Simulation summary

rock-salt SnTe
functional: vdW-DF3-opt2
volume: 32.1 Å³/atom
measured: volume = 31.55 Å³/atom (diffraction)

Ba$_{2}$GdInTe$_{5}$ (Cmc2$_{1}$)
functional: BEEF-vdW
formation energy: -1.35 eV/atom

SrGa2S4 (Fddd)
functional: PBEsol
volume: 22.9 Å³/atom

cubic SrTiO$_{3}$ (Pm$\bar{3}$m)
functional: rVV10
remark: without LO-TO splitting
highest zone-center phonon: 521 cm-1
measured: highest zone-centre phonon = 546 cm⁻¹ (cubic perovskite, earlier experimental reports)

CsYCdSe$_{3}$ (Cmcm)
functional: revPBE
calculated least direct gap: 2.17 eV
measured: optical gap = 2.54 eV (for light along the 11.1 Å axis, at an unstated temperature, by optical absorption, on a single crystal)

scacchite (MnCl2) (R-3m)
functional: PBE0
calculated band gap: 6.05 eV

tetragonal BiOCl
functional: HSE06+D3
remark: without LO-TO splitting
highest zone-center phonon: 501 cm-1

L12 YPt$_{3}$
functional: RPBE
formation energy: -0.97 eV/atom
measured: formation enthalpy = -347.6 kJ/mol (direct synthesis calorimetry)